First-principles data

tetragonal titanium niobium tin arsenide (TiNbSn2As2) (P4mm) by DFT-LDA -> average DOS within approximately ±0.2 eV of the Fermi level 0.328 states/eV per atom
CaPtPb2O6 (Cmmm), at 5 GPa by r2SCAN meta-GGA (remark: doubtful) -> average DOS within approximately ±0.2 eV of the Fermi level 0.138 states/eV per atom
trigonal intermetallic BaCaAu2Ag2 (P-3m1), at 2 GPa by r2SCAN+D3(BJ) -> average DOS within approximately ±0.2 eV of the Fermi level 0.286 states/eV per atom
orthorhombic intermetallic W2NbIr (Ama2) by GAM -> average DOS within approximately ±0.2 eV of the Fermi level 1.071 states/eV per atom
CdHgSe2 (P4/mmm) by DFT (PBEsol) -> average DOS within approximately ±0.2 eV of the Fermi level 0.335 states/eV per atom, average Fermi velocity 6.215 10⁵ m/s
Ti6PtPd (Pm-3) by DFT (PBEsol) -> average DOS within approximately ±0.2 eV of the Fermi level 1.286 states/eV per atom, shear modulus (VRH average) 56.30 GPa, Young's modulus (Voigt–Reuss–Hill average) 151.2 GPa, C11 254.9 GPa, C12 113.6 GPa, C44 48.33 GPa
orthorhombic titanium gallium carbide (Ti3GaC) (Cmcm), -1.6% uniaxial strain along [001] by AM05 -> average DOS within approximately ±0.2 eV of the Fermi level 0.704 states/eV per atom
orthorhombic intermetallic Pt2CuAl (Cmmm) by GAM -> average DOS within approximately ±0.2 eV of the Fermi level 0.274 states/eV per atom, average Fermi velocity 7.961 10⁵ m/s, total-energy difference E − E_I4/mmm 41.44 meV atom⁻¹
tetragonal calcium phosphide (Ca2P) (I41/amd) by HSE06 hybrid DFT -> average DOS within approximately ±0.2 eV of the Fermi level 0.750 states/eV per atom
tetragonal intermetallic MoPtAl2 (P4/mmm), -3% biaxial strain in the (001) plane by HSEsol+SOC -> average DOS within approximately ±0.2 eV of the Fermi level 0.311 states/eV per atom, average Fermi velocity 3.999 10⁵ m/s, E(ε) − E(0) 31.26 meV atom⁻¹, direction-averaged in-plane stress σip (positive for tension) -11.78 GPa
tetragonal intermetallic MgHfRh4Zn2 (P4/mmm) by GAM -> average DOS within approximately ±0.2 eV of the Fermi level 0.397 states/eV per atom
trigonal titanium tantalum vanadium carbide (TiTa2V3C3) (P3m1) by HSE06 hybrid DFT -> average DOS within approximately ±0.2 eV of the Fermi level 0.396 states/eV per atom
rhombohedral intermetallic Ca2AuZn3 (R-3m) by HSE06 hybrid DFT -> average DOS within approximately ±0.2 eV of the Fermi level 0.460 states/eV per atom
cubic gallium antimonide (GaSb) (Fm-3m) by TASK -> average DOS within approximately ±0.2 eV of the Fermi level 0.496 states/eV per atom, average Fermi velocity 12.15 10⁵ m/s
trigonal Ga3N2As (P3m1) by r2SCAN meta-GGA -> average DOS within approximately ±0.2 eV of the Fermi level 0.099 states/eV per atom
tetragonal ordered Pt2Ge0.5Si0.5 (P4mm) by r2SCAN meta-GGA -> average DOS within approximately ±0.2 eV of the Fermi level 0.208 states/eV per atom, unscreened plasma energy averaged over polarisation directions 3.059 eV, Drude ħω_p (ab-plane component) 3.216 eV, c-axis unscreened plasma energy 2.717 eV, product of resistivity and electron mean free path, averaged over directions 30.67 10⁻¹⁶ Ω m², (ρλ)_ab 26.39 10⁻¹⁶ Ω m²
hexagonal intermetallic NiSn (P63/mmc), -0.75% uniaxial strain along [0001] by HSE06 hybrid DFT -> average DOS within approximately ±0.2 eV of the Fermi level 0.384 states/eV per atom, average Fermi velocity 9.687 10⁵ m/s, E(ε) − E(0) 0.549 meV atom⁻¹, uniaxial tensile stress (negative in compression) -1.106 GPa
cubic intermetallic Mg2LuAg (F-43m), on the lattice of Mg2LaAg by MS2 -> average DOS within approximately ±0.2 eV of the Fermi level 0.687 states/eV per atom, average Fermi velocity 5.401 10⁵ m/s
cubic intermetallic Ti2Rh (Fd-3m) by r2SCAN+SOC -> average DOS within approximately ±0.2 eV of the Fermi level 1.701 states/eV per atom
rhombohedral lead sulfide (Pb2S3) (R-3m) by r2SCAN+rVV10+SOC -> average DOS within approximately ±0.2 eV of the Fermi level 0.451 states/eV per atom
Al, -1.2% uniaxial strain along [111] by LAK -> average DOS within approximately ±0.2 eV of the Fermi level 0.336 states/eV per atom, average Fermi velocity 15.59 10⁵ m/s, unscreened plasma energy averaged over polarisation directions 12.32 eV, Drude ħω_p (ab-plane component) 12.42 eV, c-axis unscreened plasma energy 12.12 eV, product of resistivity and electron mean free path, averaged over directions 5.514 10⁻¹⁶ Ω m² [observed: unstrained Al (Fm-3m): plasma energy 14.98 eV, plasma energy 14.8 eV, product of resistivity and mean free path 7.6 10⁻¹⁶ Ω m² (single crystal, by Fuchs' model, residual resistivity against thickness); unstrained Al (fcc, Fm-3m): plasma energy 14.75 eV (optical)]
V2O (P-3m1) by LDA (VWN) -> average DOS within approximately ±0.2 eV of the Fermi level 0.702 states/eV per atom, average Fermi velocity 2.445 10⁵ m/s
cubic intermetallic ZrPtNi4 (F-43m) by rSCAN -> average DOS within approximately ±0.2 eV of the Fermi level 0.947 states/eV per atom
In3Ge2Bi2 (C2/m) by DFT (PBEsol) -> average DOS within approximately ±0.2 eV of the Fermi level 0.397 states/eV per atom, shear modulus (VRH average) 7.98 GPa, Young's modulus (Voigt–Reuss–Hill average) 22.43 GPa, νH 0.405, vL (polycrystal) 2.506 km/s, transverse elastic wave velocity in the polycrystal 1.001 km/s